Calculated properties

* Sc3In2N5 (I4/mmm), (110) surface, 4.6 Å film: PBE electron affinity 3.6 eV
* α-GeS, 2D sheet, 1 monolayer: LDA+SOC electron affinity 3.7 eV [experiment: GeS (Pnma): electron affinity 4.11 eV (photoemission ionisation energy minus band gap)]